Computed values

PbSe (I41/amd) was studied in r²SCAN+rVV10, where its average volume per atom equals 28.9 A^3/atom. Measurements on PbSe (Fm-3m) find a volume of 28.67 Å³/atom (298 K, diffraction).
BaLaThTe3 (P3m1) was studied in DFT (r2SCAN), where its average volume per atom equals 35.9 A^3/atom.
MgZnTe2 (R3m) was studied in r²SCAN+rVV10, where its average volume per atom equals 30.7 A^3/atom.
Rh3Sn2Bi (P6/mmm) was studied in DFT (r2SCAN), where its average volume per atom equals 19.9 A^3/atom.
Within DFT (r2SCAN), monoclinic Gd2Mo3O12 is found to have an average volume per atom of 13.8 A^3/atom. Measurements on it find a volume of 13.74 Å³/atom (300 K, diffraction).
Within r²SCAN+rVV10, MoFeGe (F-43m) is found to have an average volume per atom of 14.4 A^3/atom.
Within r²SCANh, LiNb(BO3)2 (R-3) is found to have an average volume per atom of 9.8 A^3/atom.
Within DFT (r2SCAN), CuGaTeS (Cc) is found to have an average volume per atom of 22.6 A^3/atom.
Sc3C2O (P-3m1) was studied in DFT (r2SCAN), where its average volume per atom equals 12.3 A^3/atom.
Within DFT (r2SCAN), LiNbRhGa (F-43m) is found to have an average volume per atom of 14.2 A^3/atom.
Within DFT (r2SCAN), TmAgTe2 (P-421m) is found to have an average volume per atom of 28.9 A^3/atom.
Ga2GeAs (P-4m2) was studied in DFT (r2SCAN), where its average volume per atom equals 22.9 A^3/atom.
SrMnO2 (R-3m) was studied in r²SCAN+U, where its average volume per atom equals 13.8 A^3/atom.
Ir2Al3 (I4/mmm) was studied in DFT (r2SCAN), where its average volume per atom equals 13.9 A^3/atom.
Within DFT (r2SCAN), K2Ag (I4/mcm) (ISPIN = 1) is found to have an average volume per atom of 44.3 A^3/atom.
Within DFT (r2SCAN), Ba4Bi3O11 (Amm2) is found to have an average volume per atom of 18.3 A^3/atom.